We ran DFT-PBE on ordered AlP0.5Sb0.5 (space group R3m) (uniaxial [0001] strain of -1%) and found that its reciprocal of the direction-averaged inverse hole effective mass is 0.224 m₀, its energy difference ΔE with respect to the unstrained lattice is 0.909 meV/atom and its tension-positive uniaxial stress is -1.153 GPa. When CO2 (space group P6222) is calculated with DFT-PBEsol, the energy relative to the P6422 phase is 0.00 meV/atom. When cubic BaTiO3 (space group Pm-3m) is calculated with GW (G0W0@PBE), the calculated band gap is 3.1 eV. In the lab, it shows a band gap of 3.41 eV (thermal gap from high-temperature equilibrium conductivity (above 600 C), conductivity minimum vs PO2). When MgO (space group P42/mnm) is calculated with DFT-PBEsol, the average volume per atom is 12 Å^3/atom. Experiment gives MgO (Fm-3m) a volume of 9.31 Å³/atom (296 K, diffraction). We ran rSCAN on ordered InSe0.5S0.5 (space group R3m) and found that its calculated min. direct gap is 0.891 eV. We ran DFT-PBEsol on MnCuF4 (space group Cmmm) (keeping the MnFeF4 lattice) and found that its net magnetic moment μ is 0.7 μB/atom. When RbBa4Sb3O (space group I4/mcm) (-1% biaxial strain in the (001) plane) is calculated with DFT-PBE, the ε⊥ (normal to the (001) plane) is 0.613 %. We ran EAM (force field) on CoCu2Al (space group Immm) (-0.75% (001) biaxial strain) and found that its energy difference ΔE with respect to the unstrained lattice is 0.959 meV/atom and its mean in-plane normal stress in the tension-positive convention is -1.617 GPa. We ran rigid-ion Morse (force field) on Cu2O (space group Pn-3m) (-1.5% uniaxial strain along [111]) and found that its average volume per atom is 13 Å^3/atom. Measurements on unstrained Cu2O (Pn-3m) find a volume of 12.96 Å³/atom (diffraction). When ordered Si0.5Ge0.25Sn0.25 (space group P3m1) is calculated with DFT (LDA), the average volume per atom is 24 Å^3/atom. When KO3Br (space group R3m) is calculated with DFT-PBEsol (remark: without LO-TO splitting), the highest optical phonon frequency at Γ is 770 cm⁻¹. We ran DFT-PBEsol on Ti2NbVO8 (space group Cm) ((001) biaxial strain, ε∥ = +2%, ε⊥ = 0) and found that its average nearest-neighbour interatomic distance is 1.883 angstrom, its shortest Ti nearest-neighbour distance is 1.849 angstrom and its maximum first-shell Ti–neighbour separation r_max is 2.182 angstrom. When InAl2N3 (space group P3m1) (-1.5% (0001) biaxial strain) is calculated with PET-OMat-S (machine-learned potential), the energy difference ΔE with respect to the unstrained lattice is 6.310 meV/atom and the mean in-plane normal stress in the tension-positive convention is -5.630 GPa. When AsB3O6 (space group C2) is calculated with DFT-PBEsol, the average volume per atom is 11 Å^3/atom. When Co3NiCu3Hg (space group P-6m2) is calculated with PET-OMat-S (machine-learned potential), the bulk modulus K is 149 GPa. We ran DFT-r2SCAN on WRuN2 (space group P3m1) (10 GPa) and found that its unit-cell parameter a is 2.856 angstrom, its lattice constant c is 11.26 angstrom, its crystal density is 13.07 g/cm3, its average nearest-neighbour interatomic distance is 2.065 angstrom and its ⟨d⟩ from the W site to its 6 NNs is 2.129 angstrom.